Computed values

Compound; Symmetry; System; Functional; Remark; Result; measured
Zn5S3Te2; R3m; Bi substituting for S (site 3 of 3), 1 in 12; DFT-PBEsol; doubtful: the moment doesn't fit the electron count, so bands are partly filled on this k-mesh; "total spin moment per cell 0.555 Bohr magnetons; maximum site-projected spin moment 0.075 Bohr magnetons"; -
Y6RuIn2; P31m; -; DFT-PBEsol; -; "lattice parameter a 8.492 angstrom; c lattice constant 3.822 angstrom"; -
cubic Cs2OsCl6 (caesium hexachloroosmate(IV)); #225; -; DFT-HSE06; -; maximum site-projected spin moment 1.622 Bohr magnetons; -
tetragonal Au5Ag2Cu; #139; (100) facet, 6.0 Å slab; DFT-HSE06; doubtful: it includes the strain energy of another functional's geometry; surface energy 1.02 J m⁻²; -
monoclinic Ta4TiV3Fe4; #10; -; DFT-PBEsol; -; "density of states N(E) averaged over approximately EF ± 0.4 eV 1.143 states/eV per atom; G_Hill 86.46 GPa; Hill-averaged Young's modulus 231.3 GPa; highest zone-center phonon frequency of the computed cell 405.1 1/cm; energy of mixing ΔE_mix (reference states: TaVFe and TaTiFe, both in space group Imma) 5.827 meV atom⁻¹; Poisson's ratio (Voigt–Reuss–Hill average) 0.337"; -
monoclinic Cu2GeTe3 (copper germanium telluride); #9; V_Te[0] defect (site 3 of 3), supercell of 36 atoms; DFT-PBEsol; -; density of states N(E) averaged over approximately EF ± 0.4 eV 0.235 states/eV per atom; -
CaPd4Al6; P-6m2; -; r2SCAN+rVV10; -; density of states N(E) averaged over approximately EF ± 0.4 eV 0.327 states/eV per atom; -
orthorhombic Ag7Al3; #25; -; EAM (force field); -; K0 100 GPa; -
trigonal SrCaAu2Sn2; #164; (11-20) facet, 4.8 Å slab; PET-OMat-S (machine-learned potential); -; surface energy 0.62 J m⁻²; -
triclinic Mn3Fe6Co2Ni4; #2; -; PET-OMat-S (machine-learned potential); -; "polycrystalline shear wave velocity 3.231 km/s; θD from elastic constants 476.4 K"; -
monoclinic CoNi2Se4; #12; (001) facet, 5.3 Å slab; r2SCAN+SOC; -; density of states N(E) averaged over approximately EF ± 0.2 eV 0.747 states/eV per atom; -
AcZn2PN4; I-42m; neutral Zn vacancy, 32-atom cell; r2SCAN+D4; doubtful: the moment doesn't fit the electron count, so bands are partly filled on this k-mesh; "total spin moment per cell 0.882 Bohr magnetons; maximum site-projected spin moment 0.051 Bohr magnetons"; -
tetragonal Ba2CaMg3; #123; B_i[0] defect, supercell of 24 atoms; DFT-HSE06; -; density of states N(E) averaged over approximately EF ± 0.4 eV 0.747 states/eV per atom; -
chalcopyrite CdGeP2; I-42d; Zr substituting for Cd, 1 in 16; N12; -; "theoretical max. energy gap near EF 0.823 eV; theoretical gap between the highest occupied and lowest unoccupied levels 0.054 eV"; undoped CdGeP2 (I-42d): band gap 1.8 eV
rhombohedral Sr3V2O8 (strontium orthovanadate); #166; Bi_V defect, 1 out of 4; WC; -; "theoretical max. energy gap near EF 2.076 eV; theoretical gap between the highest occupied and lowest unoccupied levels 2.076 eV"; undoped Sr3V2O8 (R-3m): band gap 3.75 eV (powder, UV-vis diffuse reflectance)
hexagonal MnPt3; #194; (0001) facet, 9.0 Å slab; DFT-r2SCAN; -; workfunction 5.22 eV; -